First-principles data

Hg2Cd4Se5Te (#156)
functional: PBEsol
V/N: 29.5 Å3/atom

TiVO4 (#65), -1% uniaxial strain along [010]
functional: MACE-MPA-0 (machine-learned potential)
V/N: 10.5 Å3/atom

Ga4AlP5 (#44), -2.4% biaxial strain in the (001) plane
functional: GFN1-xTB (tight binding)
V/N: 21.7 Å3/atom

Li8PbO6 (#148), -0.8% uniaxial strain along [0001]
functional: WC
V/N: 9.5 Å3/atom
measured: unstrained Li8PbO6 (R-3): volume = 9.24 Å³/atom (diffraction)

Hg5S4Te (#119), +2% biaxial strain in the (100) plane
functional: LDA
V/N: 27.0 Å3/atom

AuAg3 (#187)
functional: AM05
V/N: 16.7 Å3/atom

MnFeCo6 (P4/mmm)
functional: PET-OMat-S (machine-learned potential)
V/N: 11.0 Å3/atom

TiNbSi2 (Immm), +0.5% biaxial strain in the (001) plane
functional: PBEsol
V/N: 14.9 Å3/atom

TiSiCO6 (#3)
functional: PBE
V/N: 13.6 Å3/atom

EuY2S4 (#122)
functional: PBE+U
V/N: 21.9 Å3/atom

MgZnO2 (#156)
functional: LDA
V/N: 11.4 Å3/atom

zinc-blende AlP (F-43m), +1.5% uniaxial strain along [001]
functional: PBE
V/N: 21.0 Å3/atom

PbGeSi2O8 (#6)
functional: PET-OMAD-S+D3(BJ) (machine-learned potential)
V/N: 9.5 Å3/atom

Ag3CuCl2Br2 (R-3m), at 3 GPa
functional: PBE
V/N: 20.8 Å3/atom

TaNbMo2S8 (Imm2), -1% biaxial strain in the (010) plane
functional: GFN1-xTB (tight binding)
V/N: 16.9 Å3/atom

LiOsO3 (#167), +1.5% biaxial strain in the (0001) plane
functional: PET-OMAD-S (machine-learned potential)
V/N: 9.9 Å3/atom